Compound	Symmetry	experimental value	Functional	Result
Cs$_{2}$SiO$_{2}$(OH)$_{2}$	P$\bar{1}$	-	r2SCAN	density 4.08 g/cm³; cohesive energy 4.50 eV/atom
Ti2Mn4Al3	P-3m1	-	r2SCAN	density 5.14 g/cm³; energy above competing phases 23 meV/atom; cohesive energy 3.98 eV/atom; states at Fermi level 0.47 per eV per atom
iridium germanide (IrGe)	Pnma	-	r2SCAN	density 14.07 g/cm³; energy above competing phases -15 meV/atom; cohesive energy 5.84 eV/atom; states at Fermi level 0.52 per eV per atom
MnPt$_{7}$ intermetallic	Fm$\bar{3}$m	-	r2SCAN	density 19.44 g/cm³; energy above competing phases -2 meV/atom; cohesive energy 5.65 eV/atom; states at Fermi level 1.15 per eV per atom
YNiBC	P4/nmm	-	PBEsol	density 6.01 g/cm³; energy above competing phases -20 meV/atom; states at Fermi level 0.18 per eV per atom
defect chalcopyrite ZnGa2Te4	I-4	density = 5.67 g/cm³ (defect chalcopyrite, structure type marked uncertain)	r2SCAN	density 5.51 g/cm³; energy above competing phases -16 meV/atom; cohesive energy 2.79 eV/atom
Gd2S3-type yttrium oxide	-	Y2O3 (Ia-3): cohesive energy = 7.21 eV per atom (with the zero-point motion left in, extrapolated to 0 K, from enthalpies of formation and atomisation); Y2O3 (cubic, Mn2O3 type, Ia-3): density = 5.01 g/cm³ (X-ray cell dimensions)	r2SCAN	density 5.86 g/cm³; energy above competing phases 101 meV/atom; cohesive energy 7.12 eV/atom
Ti$_{7}$Ni$_{3}$ intermetallic	P6$_{3}$mc	Ti7Ni3 (amorphous): density = 5.54 g/cm³	r2SCAN	density 5.46 g/cm³; energy above competing phases 60 meV/atom; cohesive energy 4.87 eV/atom; states at Fermi level 1.09 per eV per atom
Ag$_{2}$Al$_{2}$SeS$_{3}$	C2	-	r²SCAN+rVV10	density 4.25 g/cm³; energy above competing phases 3 meV/atom; cohesive energy 4.07 eV/atom
Ba$_{2}$HOI	Cmme	-	r²SCAN+rVV10	density 4.96 g/cm³; energy above competing phases -36 meV/atom; cohesive energy 4.28 eV/atom
cubic cadmium selenide	F$\bar{4}$3m	density = 5.66 g/cm³ (zinc blende); CdSe (P63mc): cohesive energy = 108.8 kcal/mol (atomization energy per formula unit)	r²SCAN+rVV10	density 5.60 g/cm³; cohesive energy 2.74 eV/atom
lead molybdenum fluoride (PbMoF$_{6}$)	P$\bar{1}$	-	r2SCAN	density 6.45 g/cm³; energy above competing phases -24 meV/atom; cohesive energy 4.37 eV/atom
Rb$_{2}$Ge$_{2}$S$_{5}$	C2/c	Rb2Ge2S5 (monoclinic): density = 3.11 g/cm³ (calculated from lattice parameters, X-ray)	r²SCAN+rVV10	density 3.09 g/cm³; energy above competing phases -39 meV/atom; cohesive energy 3.72 eV/atom
Ni$_{3}$Cu$_{13}$ intermetallic	Amm2	-	r2SCAN	density 9.27 g/cm³; energy above competing phases 27 meV/atom; cohesive energy 4.01 eV/atom; states at Fermi level 0.45 per eV per atom
BaRhSn	P21/c	-	r2SCAN	density 6.77 g/cm³; energy above competing phases -27 meV/atom; cohesive energy 4.23 eV/atom; states at Fermi level 0.51 per eV per atom
indium aluminum antimonide (In$_{2}$AlSb$_{3}$)	Imm2	-	r²SCAN+rVV10	density 5.27 g/cm³; energy above competing phases 2 meV/atom; cohesive energy 3.12 eV/atom